First-principles data

When Mn3Sn (Pm-3n) is calculated with HSE12 (remark: not the ground state), the average DOS within approximately ±0.2 eV of the Fermi level is 0.329 states/eV per atom, the spin polarization P close to the Fermi level is 18.18 % and the maximum atom-resolved spin moment is 4.183 μB. When Mn3Sn (P63/mmc) is measured, the ordered moment is 3 μB (for Mn, by neutron diffraction).

When rhombohedral B₃Ta₃W (R3m) (uniaxial [0001] strain of +0.75%) is calculated with DFT (PBEsol), the average DOS within approximately ±0.2 eV of the Fermi level is 0.428 states/eV per atom, the elastic strain energy is 0.606 meV/atom and the stress along the uniaxial loading direction (positive for tension) is 2.081 GPa.